First-principles data

Bi2Te3, sheet, +1% biaxial strain in its plane / PBEsol / softest optical mode frequency at q = 0 (negative if unstable): 36.34 cm^-1
Ge2SnTiO6 (P4/mmm, No. 123) / HSE06 / theoretical band-gap energy: 2.77 eV
LiTaO3 (R-3c) / r²SCAN (remark: doubtful) / CBM effective mass: 0.65 mₑ
Os4Hg3Si3 (C2/m, No. 12) / PBEsol / density: 14.10 g/cm3 / mean NN distance: 2.527 angstrom / length of lattice vector a: 13.90 angstrom / b-axis lattice constant: 2.892 angstrom / c lattice constant: 9.044 angstrom / angle β between the conventional lattice vectors a and c: 110.4 degrees
cubic CdF2, (111) biaxial strain, ε = +1.6% / PBE+D3 / volume per atom: 13.8 Å3/atom [experimental value: unstrained CdF2 (Fm-3m): volume 13.03 Å³/atom (diffraction)]
WMoO6, freestanding sheet / PBEsol (remark: doubtful) / valence band maximum below the vacuum level: 8.65 eV
AlVAs2Br2 (I-4m2, No. 119) / PBEsol (remark: doubtful) / volume per atom: 22.0 Å3/atom
Sc2InN3 (Immm, No. 71) / PBE / volume per atom: 12.0 Å3/atom